Crystal & Space group & Theory & Remark & Result & lab value \\
\hline
cubic BN & - & r²SCAN+D4 & - & highest Γ-point phonon frequency including LO-TO splitting 1309 cm^-1; zone-center LO phonon frequency 1309 cm^-1 & zone-centre LO phonon = 1305 cm⁻¹ (cubic, polycrystal, Raman scattering) \\
B1 CeS & - & r2SCAN meta-GGA & - & ΔE$_f$ -2.36 eV/atom & formation enthalpy = -459.4 kJ/mol (298 K) \\
wurtzite-stannite CdGeLi$_2$S$_4$ & - & HSEsol & - & calculated E$_g$ (direct) 3.45 eV & band gap = 3.1 eV (powder, diffuse reflectance) \\
AgCs$_2$F$_4$ & No. 64 & BLYP & - & spin magnetic moment μ$_S$ on the silver atom 0.51 μ_B & - \\
CCr$_2$Ga & No. 194 & SCAN & in its own antiferromagnetic order & magnetic moment 0.00 μ_B/atom & - \\
cubic La2O3 & Ia-3 & SCAN & - & calculated E$_g$ (direct) 4.00 eV & La2O3 (C-form, Ia-3): optical gap = 5.6 eV (film, onset of strong absorption, UV absorption edge) \\
CsLu7Se11 & Cmce & SCAN & - & V/N 28.2 Å3/atom & volume = 28.19 Å³/atom (293 K, diffraction) \\
rock-salt INa & - & revPBE+D3 & - & compression modulus 19 GPa & bulk modulus = 14.87 GPa (NaCl structure, ultrasonic) \\
2H-S$_2$Sn & - & B3LYP & it relaxed far from the starting structure & V/N 35.7 Å3/atom & - \\
rutile-type IrO$_2$ & - & r2SCAN meta-GGA & - & atomisation energy per atom 5.19 eV/atom & cohesive energy = 4.6736 eV per atom (tetragonal, 0 K) \\
T′-neodymium cuprate & - & HSE06+D3 & - & highest Γ-point phonon frequency including LO-TO splitting 636 cm^-1 & - \\
B3 MgS & - & revPBE & - & lattice parameter a 5.743 Å & a = 5.62 Å (zincblende) \\
O$_{49}$W$_{18}$ & No. 10 & HSE06 hybrid DFT & - & lattice parameter a 14.028 Å; cell parameter along the b axis 3.770 Å; unit-cell edge length c 17.681 Å; β 110.58 degrees & a = 18.318, b = 3.783, c = 14.028 Å (diffraction structure refinement, on the paper's own axes) \\
Bi4O3(BO3)2 & P21/c & r²SCAN+rVV10 & - & ΔE$_f$ -1.82 eV/atom & - \\
rock-salt RbI & Fm-3m & HSE06 hybrid DFT & - & ΔE$_f$ -1.65 eV/atom & formation enthalpy = -334 kJ/mol (cubic, 298 K) \\
AlB2-type B$_2$Cr & - & rVV10 & - & shear modulus of a randomly oriented polycrystal 187 GPa; isotropic Young's modulus 453 GPa; isotropic Poisson ratio ν 0.208; second-order elastic constant C$_{11}$ 601 GPa; second-order elastic constant C$_{12}$ 139 GPa; second-order elastic constant C$_{13}$ 113 GPa & shear modulus = 175 GPa (single crystal, 300 K, rectangular parallelepiped resonance), Young's modulus = 540 GPa, Poisson's ratio = 0.207 (300 K, Hill average of measured elastic constants), C11 = 583.7 GPa (single crystal, 300 K, rectangular parallelepiped resonance), C12 = 117.3 GPa (single crystal, 300 K, rectangular parallelepiped resonance), C13 = 119.7 GPa (single crystal, 300 K, rectangular parallelepiped resonance) \\